Computed values

| Crystal | Symmetry | experiment | Functional | Remark | Maximum zone-center phonon frequency (no LO-TO splitting) [cm^-1] |
|---|---|---|---|---|---|
| CsAgF3 | I4/mcm | highest zone-centre phonon 477 cm⁻¹ (tetragonal distorted perovskite, powder, 300 K, Raman) | PBEsol+U | without LO-TO splitting | 426 |
| cubic LaAlO3 | Pm-3m | - | r2SCAN | without LO-TO splitting | 664 |